Simulation summary

[r2SCAN meta-GGA] LiBO2 (R32): crystallographic density D_x = 2.44 g cm⁻³, energy relative to competing phases = 99 meV per atom, E_coh = 5.83 eV per atom [experiment: LiBO2 (phase not stated): density = 2.18 g/cm³ (298 K, monoclinic)]
[HSE06 hybrid DFT] Ba2BiNbN2 (P21/m): calculated electronic band gap = 1.32 eV
[r2SCAN meta-GGA] Fe(OH)2F (P1): calculated electronic band gap = 2.11 eV
[r2SCAN meta-GGA] LaIr2P (P4/nmm): formation energy = -0.77 eV per atom
[r2SCAN meta-GGA] Y2Mg4Ga2Si (Amm2): crystallographic density D_x = 3.81 g cm⁻³, E_coh = 3.25 eV per atom, N(E_F) = 0.20 per eV per atom
[r²SCAN+D4] chalcopyrite silver aluminum diselenide: energy change ΔE on giving off solid Se = 0.82 eV per atom
[r²SCAN+rVV10] NaNiAs (P4/nmm): crystallographic density D_x = 4.95 g cm⁻³, energy relative to competing phases = 14 meV per atom, E_coh = 3.45 eV per atom, N(E_F) = 0.69 per eV per atom
[r2SCAN meta-GGA] Co3Ni7Si2 (P-3m1): rigidity modulus = 97 GPa, E = 254 GPa
[r²SCAN+rVV10] Sb3AsTe3 (R3m): crystallographic density D_x = 6.45 g cm⁻³, E_coh = 2.78 eV per atom
[r2SCAN meta-GGA] hexagonal strontium nickelate (P63/mmc): net magnetic moment μ = 0.00 μ_B/atom
[spin-polarised G0W0@r²SCAN] Cd2Mn3O8 (C2/m): energy of the lowest unoccupied d state above the CBM (G0W0 from r2SCAN) = 0.00 eV
[r2SCAN meta-GGA] CaBiF6 (R-3): volume per atom = 17.6 A^3/atom
[r2SCAN meta-GGA] KV4C2O3 (P63/mmc): volume per atom = 10.1 A^3/atom
[r2SCAN meta-GGA] Li7B4AsO12 (P2): formation energy = -2.28 eV per atom
[r²SCAN+U] ZrVF6 (Imma): volume per atom = 21.0 A^3/atom [experiment: ZrVF6 (Fm-3m): volume = 16.74 Å³/atom (diffraction)]
[HSE06 hybrid DFT] B2O2NH (P21): calculated direct band gap = 9.62 eV, crystallographic density D_x = 2.99 g cm⁻³